Relaxed structures from a DFT study of Co on Mo's site in MoTe2 (P63/mmc)

They can include metastable forms and reference structures, such as a clean host or a free molecule. Learned potentials proposed many of the starting structures, and made any amorphous part.

A periodic cell (CoMo37Te76, charge -2, net moment 1 μB), relaxed in r2SCAN+rVV10:
114
Lattice="-12.3977 -9.2029 0 -14.1688 6.1353 0 -7.0844 0 -14.1809" pbc="T T T"
Te -28.296 -2.087 -12.486
Te -10.672 -2.068 -12.464
Te -21.249 -2.01 -12.452
Te -17.72 -1.98 -12.486
Te -12.415 0.998 -12.469
Te -17.691 4.091 -12.463
Te -26.558 -5.129 -12.4
Te -23.019 -5.116 -12.439
Te -15.97 -5.127 -12.404
Te -24.777 -2.05 -12.427
Te -14.187 -2.05 -12.401
Te -26.592 0.992 -12.423
Te -23.048 1.037 -12.417
Te -19.479 1.048 -12.403
Te -15.936 1.028 -12.434
Te -21.267 4.082 -12.446
Te -19.473 -5.102 -12.315
Te -8.808 1.035 -12.256
Te -17.806 -8.129 -12.216
Mo -15.769 -7.203 -10.63
Co -19.568 -7.023 -10.628
Mo -28.354 -4.084 -10.631
Mo -24.767 -4.089 -10.633
Mo -14.183 -4.113 -10.63
Mo -21.324 -4.002 -10.631
Mo -17.67 -3.914 -10.631
Mo -8.907 -1.182 -10.628
Mo -26.569 -1.073 -10.631
Mo -23.008 -1.011 -10.633
Mo -19.471 -1.022 -10.632
Mo -15.984 -1 -10.629
Mo -12.388 -1.01 -10.629
Mo -24.848 2.05 -10.631
Mo -14.156 1.996 -10.63
Mo -21.272 2.068 -10.632
Mo -17.67 2.078 -10.631
Mo -10.76 2.059 -10.631
Mo -19.461 4.966 -10.631
Te -17.804 -8.131 -9.042
Te -8.808 1.035 -9
Te -19.474 -5.101 -8.946
Te -15.969 -5.128 -8.856
Te -14.188 -2.052 -8.858
Te -19.48 1.046 -8.861
Te -14.159 4.076 -8.863
Te -23.02 -5.115 -8.824
Te -12.422 -5.145 -8.84
Te -28.297 -2.089 -8.777
Te -24.775 -2.052 -8.839
Te -10.672 -2.07 -8.795
Te -21.249 -2.01 -8.813
Te -17.722 -1.982 -8.774
Te -23.046 1.035 -8.847
Te -15.936 1.029 -8.827
Te -12.412 0.999 -8.792
Te -21.264 4.079 -8.815
Te -17.692 4.091 -8.799
Te -19.479 -7.158 -5.344
Te -15.943 -7.159 -5.343
Te -12.396 -7.157 -5.34
Te -24.798 -4.09 -5.339
Te -21.252 -4.088 -5.342
Te -17.71 -4.091 -5.344
Te -14.169 -4.089 -5.341
Te -10.627 -4.092 -5.337
Te -23.026 -1.022 -5.336
Te -19.484 -1.02 -5.337
Te -15.936 -1.021 -5.337
Te -12.397 -1.026 -5.338
Te -8.856 -1.02 -5.343
Te -5.311 -1.018 -5.341
Te -21.257 2.04 -5.339
Te -17.713 2.045 -5.336
Te -14.169 2.05 -5.337
Te -10.62 2.044 -5.346
Te -15.937 5.109 -5.336
Mo -14.168 -8.179 -3.544
Mo -23.025 -5.113 -3.544
Mo -19.479 -5.112 -3.545
Mo -15.938 -5.111 -3.542
Mo -12.399 -5.111 -3.541
Mo -8.857 -5.114 -3.536
Mo -24.796 -2.045 -3.541
Mo -21.255 -2.044 -3.539
Mo -17.71 -2.045 -3.543
Mo -14.169 -2.047 -3.538
Mo -10.625 -2.046 -3.541
Mo -7.084 -2.046 -3.546
Mo -19.484 1.024 -3.538
Mo -15.939 1.024 -3.54
Mo -12.395 1.024 -3.546
Mo -8.852 1.025 -3.544
Mo -5.313 1.025 -3.54
Mo -17.711 4.092 -3.539
Mo -14.168 4.093 -3.534
Te -15.936 -7.157 -1.743
Te -12.398 -7.158 -1.743
Te -24.792 -4.087 -1.739
Te -21.251 -4.094 -1.747
Te -17.71 -4.091 -1.745
Te -14.166 -4.093 -1.739
Te -10.629 -4.09 -1.739
Te -7.086 -4.089 -1.74
Te -23.029 -1.027 -1.736
Te -19.48 -1.023 -1.744
Te -15.941 -1.022 -1.743
Te -12.396 -1.02 -1.745
Te -8.851 -1.022 -1.748
Te -5.316 -1.023 -1.744
Te -17.711 2.046 -1.742
Te -14.165 2.043 -1.741
Te -10.625 2.045 -1.748
Te -7.082 2.048 -1.744
Te -15.941 5.118 -1.738

A periodic cell (CoMo17Te36, charge -2, net moment 1 μB), relaxed in r2SCAN+rVV10 with forces of up to 0.17 eV/Å left:
54
Lattice="10.6266 0 0 5.3133 9.2029 0 0 0 14.1809" pbc="T T T"
Te 1.893 0.939 1.657
Te 5.334 0.957 1.661
Te 8.78 0.999 1.712
Te 8.927 7.053 1.746
Te 12.36 7.089 1.725
Te 3.476 4.089 1.796
Te 7.1 4.116 1.774
Te 5.32 7.148 1.771
Te 10.607 3.75 2.199
Co 10.679 1.348 3.266
Mo 3.665 1.994 3.51
Mo 6.942 2.071 3.515
Mo 7.196 8.171 3.484
Mo 14.083 8.174 3.501
Mo 5.3 5.08 3.552
Mo 10.644 8.152 3.559
Mo 8.764 5.169 3.676
Mo 12.402 5.211 3.656
Te 1.702 1.104 5.147
Te 8.973 1.177 5.106
Te 3.531 4.05 5.345
Te 5.327 7.208 5.258
Te 5.326 0.983 5.394
Te 7.024 4.077 5.387
Te 8.843 7.238 5.396
Te 12.425 7.24 5.416
Te 10.588 4.307 5.575
Te 3.537 2.041 8.839
Te 7.085 2.041 8.841
Te 10.624 2.039 8.836
Te 5.307 5.12 8.833
Te 8.844 5.111 8.825
Te 12.399 5.11 8.825
Te 7.075 8.184 8.841
Te 10.626 8.177 8.84
Te 14.172 8.187 8.837
Mo 1.771 1.025 10.642
Mo 5.314 1.024 10.634
Mo 8.859 1.025 10.642
Mo 3.543 4.094 10.634
Mo 7.08 4.096 10.636
Mo 10.625 4.094 10.62
Mo 5.312 7.161 10.638
Mo 8.853 7.151 10.63
Mo 12.404 7.153 10.63
Te 3.545 2.048 12.431
Te 7.08 2.046 12.431
Te 10.625 2.05 12.437
Te 5.307 5.112 12.435
Te 8.859 5.103 12.428
Te 12.387 5.103 12.428
Te 7.086 8.172 12.434
Te 10.624 8.17 12.421
Te 14.163 8.177 12.436

A periodic cell (CoMo37Te76, net moment 1 μB), relaxed in r2SCAN+rVV10:
114
Lattice="-12.3977 -9.2029 0 -14.1688 6.1353 0 -7.0844 0 -14.1809" pbc="T T T"
Te -15.915 -5.075 -12.461
Te -28.33 -2.028 -12.461
Te -21.244 -2.009 -12.463
Te -17.713 -2.005 -12.47
Te -10.658 -2.032 -12.462
Te -12.43 1.032 -12.467
Te -21.262 4.106 -12.45
Te -17.708 4.121 -12.464
Te -26.576 -5.086 -12.417
Te -23.024 -5.093 -12.439
Te -24.788 -2.026 -12.43
Te -14.177 -2.017 -12.413
Te -26.566 1.035 -12.429
Te -23.03 1.044 -12.425
Te -19.48 1.044 -12.417
Te -15.95 1.053 -12.439
Te -17.812 -8.076 -12.256
Te -19.463 -5.151 -12.298
Te -8.845 1.052 -12.319
Co -19.606 -7.124 -10.635
Mo -15.833 -7.076 -10.635
Mo -28.369 -4.055 -10.637
Mo -24.785 -4.068 -10.636
Mo -14.168 -4.078 -10.635
Mo -21.292 -4.001 -10.636
Mo -17.597 -3.989 -10.635
Mo -8.891 -1.107 -10.636
Mo -26.566 -1.022 -10.636
Mo -23.002 -1.01 -10.636
Mo -19.481 -1.028 -10.636
Mo -15.974 -0.985 -10.636
Mo -12.388 -0.984 -10.636
Mo -14.171 2.049 -10.637
Mo -24.81 2.08 -10.636
Mo -21.258 2.078 -10.637
Mo -17.699 2.093 -10.636
Mo -10.735 2.066 -10.636
Mo -19.47 5.053 -10.636
Te -17.812 -8.077 -9.013
Te -19.462 -5.15 -8.972
Te -8.847 1.052 -8.953
Te -14.176 -2.016 -8.859
Te -19.48 1.043 -8.857
Te -14.178 4.116 -8.857
Te -23.025 -5.093 -8.833
Te -15.914 -5.075 -8.809
Te -12.395 -5.101 -8.843
Te -28.329 -2.03 -8.812
Te -24.787 -2.025 -8.842
Te -21.245 -2.009 -8.809
Te -17.713 -2.004 -8.802
Te -10.658 -2.032 -8.81
Te -23.028 1.045 -8.848
Te -12.43 1.033 -8.807
Te -15.949 1.052 -8.835
Te -21.261 4.106 -8.822
Te -17.708 4.12 -8.808
Te -19.482 -7.158 -5.339
Te -15.945 -7.158 -5.344
Te -12.398 -7.158 -5.346
Te -24.796 -4.091 -5.342
Te -21.249 -4.09 -5.344
Te -17.712 -4.093 -5.343
Te -14.167 -4.087 -5.34
Te -10.624 -4.091 -5.341
Te -23.025 -1.021 -5.341
Te -19.482 -1.021 -5.341
Te -15.937 -1.023 -5.34
Te -12.398 -1.025 -5.338
Te -8.856 -1.02 -5.343
Te -5.311 -1.016 -5.343
Te -21.254 2.043 -5.341
Te -17.711 2.045 -5.342
Te -14.17 2.048 -5.341
Te -10.622 2.044 -5.346
Te -15.938 5.112 -5.34
Mo -14.17 -8.178 -3.549
Mo -23.024 -5.112 -3.547
Mo -19.481 -5.114 -3.543
Mo -15.939 -5.113 -3.544
Mo -12.397 -5.114 -3.547
Mo -8.856 -5.114 -3.541
Mo -24.798 -2.045 -3.548
Mo -21.254 -2.044 -3.544
Mo -17.711 -2.046 -3.546
Mo -14.169 -2.046 -3.54
Mo -10.625 -2.047 -3.544
Mo -7.084 -2.044 -3.549
Mo -19.481 1.023 -3.545
Mo -15.94 1.023 -3.545
Mo -12.397 1.024 -3.548
Mo -8.855 1.024 -3.543
Mo -5.315 1.025 -3.54
Mo -17.711 4.092 -3.545
Mo -14.168 4.091 -3.541
Te -12.398 -7.158 -1.75
Te -15.936 -7.157 -1.746
Te -24.793 -4.086 -1.746
Te -21.253 -4.09 -1.75
Te -17.709 -4.09 -1.747
Te -14.163 -4.094 -1.744
Te -10.628 -4.093 -1.745
Te -7.082 -4.089 -1.749
Te -23.029 -1.027 -1.744
Te -19.48 -1.022 -1.749
Te -15.941 -1.022 -1.746
Te -12.395 -1.02 -1.749
Te -8.852 -1.023 -1.749
Te -5.314 -1.023 -1.75
Te -17.71 2.046 -1.749
Te -14.167 2.044 -1.747
Te -10.628 2.046 -1.749
Te -7.085 2.046 -1.744
Te -15.94 5.118 -1.747

A periodic cell (CoMo17Te36, charge +2, net moment 1 μB), relaxed in HSE06:
54
Lattice="10.6266 0 0 5.3133 9.2029 0 0 0 14.1809" pbc="T T T"
Te 5.317 0.994 1.715
Te 5.322 7.141 1.745
Te 8.895 7.183 1.675
Te 12.375 7.173 1.708
Te 3.531 4.083 1.788
Te 7.076 4.107 1.76
Te 1.753 0.974 1.867
Te 8.941 1.069 1.95
Te 10.587 4.114 1.862
Mo 3.62 2.015 3.541
Mo 6.963 2.076 3.541
Co 10.77 2.137 3.538
Mo 5.311 5.122 3.543
Mo 12.408 5.204 3.542
Mo 8.773 5.259 3.543
Mo 7.149 8.024 3.541
Mo 14.14 8.051 3.541
Mo 10.62 8.174 3.541
Te 8.943 1.073 5.13
Te 1.753 0.977 5.213
Te 10.586 4.112 5.22
Te 3.528 4.084 5.296
Te 7.076 4.108 5.324
Te 5.321 7.145 5.339
Te 5.315 0.996 5.366
Te 8.894 7.185 5.408
Te 12.375 7.176 5.374
Te 3.534 2.046 8.863
Te 7.082 2.045 8.863
Te 10.622 2.045 8.865
Te 5.307 5.111 8.868
Te 8.85 5.112 8.865
Te 12.393 5.111 8.863
Te 7.078 8.181 8.867
Te 10.625 8.184 8.873
Te 14.165 8.182 8.863
Mo 1.771 1.024 10.634
Mo 5.314 1.034 10.633
Mo 8.86 1.026 10.633
Mo 3.542 4.09 10.633
Mo 7.086 4.089 10.633
Mo 10.627 4.094 10.632
Mo 5.313 7.163 10.633
Mo 8.858 7.159 10.633
Mo 12.404 7.156 10.633
Te 3.537 2.042 12.403
Te 7.085 2.04 12.403
Te 10.624 2.041 12.4
Te 5.309 5.107 12.398
Te 8.852 5.106 12.4
Te 12.395 5.105 12.402
Te 7.081 8.176 12.4
Te 10.628 8.178 12.393
Te 14.168 8.178 12.402

A periodic cell (CoMo17Te36, charge +1), relaxed in HSE06 with forces of up to 0.16 eV/Å left:
54
Lattice="10.6266 0 0 5.3133 9.2029 0 0 0 14.1809" pbc="T T T"
Te 5.315 1.009 1.734
Te 7.075 4.1 1.736
Te 5.316 7.142 1.73
Te 8.885 7.179 1.664
Te 12.38 7.17 1.735
Te 3.531 4.088 1.791
Te 1.727 0.978 1.893
Te 10.565 4.085 1.886
Te 9.01 1.108 1.966
Mo 3.592 2.015 3.541
Mo 6.989 2.104 3.542
Co 10.8 2.156 3.54
Mo 5.345 5.132 3.541
Mo 12.391 5.173 3.542
Mo 8.709 5.266 3.541
Mo 7.136 7.973 3.541
Mo 14.178 8.059 3.541
Mo 10.609 8.177 3.541
Te 9.01 1.107 5.117
Te 1.726 0.977 5.189
Te 10.565 4.085 5.196
Te 5.314 1.008 5.349
Te 3.531 4.088 5.292
Te 7.076 4.099 5.348
Te 12.381 7.17 5.348
Te 5.316 7.141 5.352
Te 8.885 7.18 5.419
Te 3.535 2.042 8.86
Te 7.083 2.043 8.862
Te 10.624 2.042 8.861
Te 5.306 5.108 8.867
Te 8.852 5.109 8.863
Te 12.393 5.108 8.859
Te 7.08 8.18 8.865
Te 10.627 8.182 8.87
Te 14.166 8.181 8.861
Mo 1.77 1.026 10.634
Mo 5.313 1.032 10.633
Mo 8.859 1.026 10.633
Mo 3.537 4.088 10.633
Mo 7.085 4.091 10.633
Mo 10.627 4.09 10.632
Mo 5.312 7.16 10.632
Mo 8.854 7.159 10.633
Mo 12.404 7.156 10.632
Te 3.536 2.043 12.407
Te 7.084 2.043 12.404
Te 10.623 2.043 12.404
Te 5.306 5.108 12.398
Te 8.853 5.109 12.401
Te 12.392 5.108 12.405
Te 7.08 8.178 12.402
Te 10.628 8.18 12.395
Te 14.166 8.18 12.404

A periodic cell (CoMo17Te36, net moment 1 μB), relaxed in HSE06 with forces of up to 0.16 eV/Å left:
54
Lattice="10.6266 0 0 5.3133 9.2029 0 0 0 14.1809" pbc="T T T"
Te 5.313 1.001 1.702
Te 8.902 7.185 1.695
Te 12.359 7.176 1.695
Te 3.522 4.088 1.807
Te 7.092 4.095 1.77
Te 5.321 7.15 1.77
Te 1.744 0.988 1.863
Te 10.591 4.106 1.854
Te 8.941 1.059 1.952
Mo 3.619 1.987 3.541
Mo 6.959 2.062 3.542
Co 10.765 2.15 3.542
Mo 5.332 5.114 3.542
Mo 8.803 5.249 3.542
Mo 12.388 5.219 3.542
Mo 14.097 8.039 3.541
Mo 7.173 8.053 3.541
Mo 10.632 8.201 3.542
Te 8.941 1.058 5.131
Te 1.745 0.988 5.22
Te 10.592 4.106 5.23
Te 3.522 4.087 5.276
Te 7.093 4.094 5.314
Te 5.322 7.149 5.313
Te 5.311 1 5.381
Te 8.902 7.186 5.388
Te 12.361 7.176 5.389
Te 3.536 2.043 8.859
Te 7.085 2.043 8.859
Te 10.623 2.043 8.861
Te 5.308 5.108 8.862
Te 8.852 5.11 8.862
Te 12.394 5.109 8.859
Te 7.079 8.179 8.861
Te 10.626 8.182 8.868
Te 14.168 8.18 8.859
Mo 1.771 1.025 10.633
Mo 5.314 1.031 10.632
Mo 8.858 1.025 10.632
Mo 3.539 4.089 10.633
Mo 7.085 4.09 10.633
Mo 10.628 4.091 10.632
Mo 5.313 7.159 10.632
Mo 8.854 7.159 10.632
Mo 12.404 7.157 10.632
Te 3.536 2.043 12.406
Te 7.085 2.043 12.406
Te 10.623 2.043 12.403
Te 5.308 5.108 12.403
Te 8.852 5.11 12.403
Te 12.393 5.108 12.406
Te 7.08 8.178 12.404
Te 10.627 8.18 12.397
Te 14.168 8.18 12.405

A periodic cell (CoMo17Te36, charge -1), relaxed in HSE06 with forces of up to 0.17 eV/Å left:
54
Lattice="10.6266 0 0 5.3133 9.2029 0 0 0 14.1809" pbc="T T T"
Te 5.325 0.977 1.65
Te 8.9 7.209 1.679
Te 12.363 7.206 1.667
Te 3.511 4.077 1.834
Te 7.111 4.084 1.805
Te 5.316 7.145 1.782
Te 1.759 1.012 1.879
Te 8.877 1.046 1.907
Te 10.614 4.086 1.899
Mo 3.711 1.931 3.542
Mo 6.927 1.984 3.542
Co 10.663 2.043 3.542
Mo 5.328 5.115 3.542
Mo 8.829 5.31 3.542
Mo 12.39 5.314 3.541
Mo 7.178 8.055 3.542
Mo 14.077 8.067 3.542
Mo 10.631 8.212 3.542
Te 1.758 1.012 5.206
Te 8.877 1.046 5.177
Te 3.511 4.077 5.248
Te 10.615 4.088 5.183
Te 7.112 4.083 5.277
Te 5.316 7.144 5.303
Te 5.324 0.976 5.433
Te 8.9 7.208 5.405
Te 12.363 7.203 5.417
Te 3.537 2.047 8.858
Te 7.086 2.047 8.86
Te 10.625 2.046 8.859
Te 5.312 5.109 8.855
Te 8.855 5.111 8.859
Te 12.396 5.11 8.857
Te 7.08 8.181 8.859
Te 10.626 8.183 8.868
Te 14.171 8.182 8.859
Mo 1.772 1.027 10.632
Mo 5.315 1.032 10.633
Mo 8.861 1.027 10.632
Mo 3.544 4.094 10.632
Mo 7.087 4.094 10.633
Mo 10.629 4.093 10.632
Mo 5.316 7.158 10.632
Mo 8.855 7.16 10.632
Mo 12.405 7.159 10.631
Te 3.538 2.047 12.407
Te 7.087 2.046 12.407
Te 10.625 2.045 12.406
Te 5.311 5.111 12.409
Te 8.855 5.111 12.406
Te 12.396 5.11 12.407
Te 7.08 8.181 12.405
Te 10.627 8.18 12.396
Te 14.171 8.181 12.404

A periodic cell (CoMo17Te36, charge -2, net moment 1 μB), relaxed in HSE06 with forces of up to 0.14 eV/Å left:
54
Lattice="10.6266 0 0 5.3133 9.2029 0 0 0 14.1809" pbc="T T T"
Te 12.369 7.205 1.634
Te 5.334 0.98 1.652
Te 8.923 7.193 1.709
Te 7.096 4.099 1.794
Te 5.323 7.148 1.786
Te 1.731 1.018 1.901
Te 8.904 1.038 1.949
Te 3.496 4.067 1.854
Te 10.621 4.102 1.852
Mo 3.698 1.907 3.541
Mo 6.905 2.01 3.542
Co 10.645 2.143 3.541
Mo 5.326 5.12 3.542
Mo 8.836 5.252 3.542
Mo 12.361 5.341 3.541
Mo 14.047 8.018 3.542
Mo 7.189 8.07 3.542
Mo 10.683 8.2 3.542
Te 8.904 1.038 5.135
Te 1.729 1.018 5.182
Te 3.495 4.068 5.229
Te 10.621 4.102 5.23
Te 7.097 4.099 5.288
Te 5.324 7.148 5.3
Te 5.333 0.978 5.431
Te 8.921 7.194 5.375
Te 12.369 7.204 5.449
Te 3.539 2.043 8.856
Te 7.088 2.046 8.857
Te 10.626 2.043 8.857
Te 5.31 5.108 8.853
Te 8.854 5.109 8.856
Te 12.397 5.107 8.855
Te 7.081 8.18 8.855
Te 10.626 8.181 8.865
Te 14.173 8.181 8.857
Mo 1.773 1.024 10.633
Mo 5.317 1.032 10.634
Mo 8.861 1.026 10.632
Mo 3.543 4.09 10.633
Mo 7.086 4.093 10.633
Mo 10.628 4.092 10.633
Mo 5.317 7.156 10.631
Mo 8.854 7.158 10.631
Mo 12.405 7.156 10.632
Te 3.538 2.044 12.411
Te 7.089 2.046 12.409
Te 10.626 2.043 12.408
Te 5.31 5.109 12.412
Te 8.853 5.11 12.409
Te 12.396 5.107 12.409
Te 7.082 8.179 12.408
Te 10.626 8.178 12.399
Te 14.173 8.18 12.406

A periodic cell (CoMo17Te36, charge -3), relaxed in HSE06 with forces of up to 0.12 eV/Å left:
54
Lattice="10.6266 0 0 5.3133 9.2029 0 0 0 14.1809" pbc="T T T"
Te 1.898 0.957 1.694
Te 5.323 0.965 1.726
Te 8.742 0.98 1.72
Te 3.506 4.119 1.813
Te 7.096 4.141 1.788
Te 8.922 7.048 1.782
Te 12.348 7.063 1.755
Te 5.327 7.179 1.798
Te 10.612 3.688 2.263
Co 10.64 1.271 3.261
Mo 3.645 2.056 3.511
Mo 6.965 2.108 3.513
Mo 14.058 8.149 3.501
Mo 7.202 8.173 3.492
Mo 5.31 5.118 3.553
Mo 10.646 8.125 3.561
Mo 8.773 5.143 3.67
Mo 12.42 5.178 3.656
Te 1.691 1.129 5.105
Te 8.95 1.158 5.081
Te 5.327 7.233 5.237
Te 5.322 0.992 5.33
Te 3.563 4.078 5.327
Te 7.022 4.093 5.363
Te 8.847 7.218 5.366
Te 12.417 7.212 5.39
Te 10.604 4.274 5.553
Te 8.847 5.111 8.837
Te 12.398 5.11 8.838
Te 3.539 2.044 8.86
Te 7.084 2.044 8.863
Te 10.625 2.04 8.857
Te 5.309 5.122 8.854
Te 7.078 8.185 8.862
Te 10.627 8.178 8.857
Te 14.172 8.187 8.859
Mo 1.775 1.029 10.642
Mo 5.315 1.026 10.635
Mo 8.858 1.027 10.642
Mo 3.542 4.096 10.634
Mo 7.084 4.098 10.635
Mo 10.626 4.098 10.617
Mo 8.855 7.149 10.628
Mo 5.314 7.164 10.638
Mo 12.406 7.152 10.628
Te 7.08 2.049 12.412
Te 3.546 2.051 12.413
Te 10.626 2.052 12.413
Te 5.308 5.114 12.413
Te 8.858 5.104 12.407
Te 12.387 5.105 12.405
Te 7.089 8.175 12.412
Te 10.625 8.169 12.401
Te 14.163 8.178 12.415

A periodic cell (CoMo17Te36, charge -3), relaxed in HSE06 with forces of up to 0.20 eV/Å left:
54
Lattice="10.6266 0 0 5.3133 9.2029 0 0 0 14.1809" pbc="T T T"
Te 1.905 0.932 1.68
Te 5.339 0.945 1.651
Te 8.756 0.973 1.703
Te 8.94 7.077 1.745
Te 12.336 7.108 1.717
Te 7.119 4.118 1.834
Te 5.308 7.162 1.808
Te 3.454 4.088 1.861
Te 10.614 3.768 2.232
Co 10.647 1.276 3.283
Mo 3.708 1.927 3.502
Mo 6.94 2 3.508
Mo 7.219 8.146 3.488
Mo 14.031 8.158 3.502
Mo 5.297 5.103 3.552
Mo 10.652 8.167 3.561
Mo 8.834 5.236 3.673
Mo 12.35 5.294 3.656
Te 1.717 1.093 5.13
Te 8.946 1.139 5.12
Te 5.316 7.216 5.221
Te 3.512 4.041 5.277
Te 7.047 4.067 5.317
Te 5.336 0.982 5.394
Te 8.856 7.262 5.398
Te 12.406 7.266 5.425
Te 10.602 4.306 5.567
Te 8.845 5.113 8.838
Te 12.4 5.111 8.841
Te 3.54 2.045 8.86
Te 7.084 2.045 8.863
Te 10.626 2.04 8.858
Te 5.309 5.118 8.853
Te 7.077 8.186 8.861
Te 10.625 8.18 8.86
Te 14.174 8.188 8.859
Mo 1.775 1.027 10.642
Mo 5.315 1.026 10.636
Mo 8.858 1.027 10.641
Mo 3.544 4.094 10.636
Mo 7.082 4.097 10.637
Mo 10.625 4.099 10.615
Mo 5.314 7.16 10.637
Mo 8.853 7.151 10.629
Mo 12.404 7.154 10.628
Te 3.546 2.05 12.414
Te 7.081 2.048 12.412
Te 10.626 2.054 12.411
Te 5.309 5.113 12.415
Te 8.861 5.104 12.407
Te 12.386 5.105 12.405
Te 7.087 8.175 12.412
Te 10.624 8.17 12.4
Te 14.165 8.178 12.412

A periodic cell (CoMo17Te36, charge -3), relaxed in HSE06 with forces of up to 0.11 eV/Å left:
54
Lattice="10.6266 0 0 5.3133 9.2029 0 0 0 14.1809" pbc="T T T"
Te 12.359 7.204 1.639
Te 5.312 0.973 1.659
Te 8.913 7.188 1.672
Te 3.507 4.078 1.824
Te 7.096 4.094 1.811
Te 5.312 7.17 1.806
Te 1.767 0.996 1.868
Te 8.91 1.063 1.947
Te 10.621 4.075 1.907
Mo 3.674 1.947 3.541
Mo 6.893 1.977 3.54
Co 10.752 2.06 3.541
Mo 5.304 5.115 3.542
Mo 8.832 5.303 3.542
Mo 12.401 5.33 3.542
Mo 7.225 8.07 3.541
Mo 14.014 8.054 3.542
Mo 10.645 8.177 3.541
Te 8.911 1.065 5.133
Te 1.767 0.997 5.215
Te 10.62 4.076 5.176
Te 3.506 4.078 5.259
Te 7.097 4.092 5.271
Te 5.313 7.17 5.279
Te 5.313 0.973 5.421
Te 8.912 7.189 5.411
Te 12.359 7.204 5.444
Te 8.88 5.133 8.821
Te 12.343 5.139 8.792
Te 7.097 2.038 8.861
Te 3.551 2.059 8.887
Te 10.63 2.056 8.874
Te 5.305 5.061 8.915
Te 7.077 8.179 8.861
Te 10.626 8.168 8.862
Te 14.167 8.172 8.867
Mo 1.768 1.021 10.633
Mo 5.35 0.978 10.634
Mo 8.865 1.024 10.633
Mo 7.215 4.094 10.634
Mo 10.63 4.136 10.633
Mo 3.375 4.158 10.632
Mo 12.388 7.13 10.632
Mo 5.314 7.167 10.632
Mo 8.858 7.151 10.632
Te 5.304 5.062 12.349
Te 7.098 2.037 12.408
Te 3.551 2.06 12.379
Te 10.63 2.056 12.392
Te 8.88 5.133 12.446
Te 7.077 8.178 12.404
Te 10.627 8.164 12.404
Te 14.166 8.17 12.397
Te 12.343 5.139 12.472

A periodic cell (CoMo17Te36, charge -1), relaxed in HSE06 with forces of up to 0.14 eV/Å left:
54
Lattice="10.6266 0 0 5.3133 9.2029 0 0 0 14.1809" pbc="T T T"
Te 5.339 1.002 1.747
Te 7.029 4.136 1.734
Te 12.38 7.18 1.659
Te 1.796 1 1.801
Te 3.501 4.089 1.803
Te 5.316 7.183 1.785
Te 8.893 7.158 1.751
Te 8.963 1.1 1.966
Te 10.611 3.966 1.963
Co 10.845 1.925 3.54
Mo 3.59 2.005 3.541
Mo 6.981 2.155 3.541
Mo 5.294 5.13 3.541
Mo 8.722 5.157 3.541
Mo 12.396 5.283 3.542
Mo 7.139 8.141 3.541
Mo 10.688 8.148 3.54
Mo 14.066 8.073 3.541
Te 8.965 1.101 5.116
Te 10.611 3.967 5.119
Te 1.797 1 5.283
Te 5.339 1.001 5.335
Te 3.501 4.09 5.28
Te 7.03 4.136 5.348
Te 5.315 7.183 5.297
Te 8.894 7.158 5.33
Te 12.382 7.183 5.423
Te 3.538 2.048 8.859
Te 7.082 2.05 8.86
Te 10.624 2.046 8.857
Te 5.304 5.116 8.859
Te 8.85 5.111 8.86
Te 12.39 5.111 8.858
Te 7.08 8.18 8.861
Te 10.622 8.185 8.867
Te 14.168 8.187 8.859
Mo 1.77 1.028 10.633
Mo 5.314 1.033 10.634
Mo 8.858 1.032 10.633
Mo 3.538 4.096 10.633
Mo 7.08 4.098 10.634
Mo 10.625 4.092 10.633
Mo 5.312 7.163 10.633
Mo 8.854 7.16 10.633
Mo 12.4 7.161 10.632
Te 3.537 2.048 12.408
Te 7.084 2.049 12.407
Te 10.624 2.046 12.407
Te 5.303 5.116 12.407
Te 8.851 5.111 12.407
Te 12.389 5.112 12.407
Te 7.08 8.181 12.406
Te 10.624 8.182 12.4
Te 14.167 8.187 12.405

A periodic cell (CoMo17Te36, charge -1), relaxed in HSE06 with forces of up to 0.11 eV/Å left:
54
Lattice="10.6266 0 0 5.3133 9.2029 0 0 0 14.1809" pbc="T T T"
Te 12.348 7.182 1.624
Te 5.346 0.978 1.698
Te 8.913 7.166 1.688
Te 1.822 0.99 1.82
Te 3.509 4.082 1.826
Te 7.055 4.128 1.758
Te 5.312 7.205 1.83
Te 8.889 1.051 1.931
Te 10.607 4.038 1.941
Co 10.789 1.939 3.541
Mo 3.668 1.951 3.541
Mo 6.948 2.089 3.542
Mo 5.315 5.118 3.542
Mo 8.75 5.252 3.542
Mo 12.401 5.339 3.542
Mo 7.241 8.121 3.542
Mo 10.659 8.142 3.541
Mo 13.98 8.064 3.542
Te 10.607 4.037 5.139
Te 8.891 1.052 5.151
Te 1.822 0.99 5.264
Te 3.509 4.082 5.257
Te 7.056 4.128 5.324
Te 5.312 7.204 5.255
Te 5.344 0.977 5.385
Te 8.914 7.166 5.395
Te 12.348 7.183 5.46
Te 3.538 2.049 8.858
Te 7.083 2.05 8.86
Te 10.624 2.046 8.858
Te 5.306 5.116 8.856
Te 8.852 5.11 8.86
Te 12.393 5.11 8.858
Te 7.08 8.181 8.86
Te 10.623 8.185 8.868
Te 14.167 8.186 8.858
Mo 1.772 1.028 10.632
Mo 5.314 1.034 10.634
Mo 8.858 1.03 10.632
Mo 3.541 4.096 10.633
Mo 7.082 4.098 10.633
Mo 10.626 4.092 10.632
Mo 5.312 7.164 10.632
Mo 8.854 7.159 10.632
Mo 12.402 7.161 10.632
Te 3.538 2.048 12.407
Te 7.085 2.049 12.406
Te 10.624 2.045 12.406
Te 5.306 5.117 12.409
Te 8.853 5.11 12.405
Te 12.392 5.11 12.407
Te 7.08 8.181 12.405
Te 10.623 8.182 12.397
Te 14.168 8.186 12.405
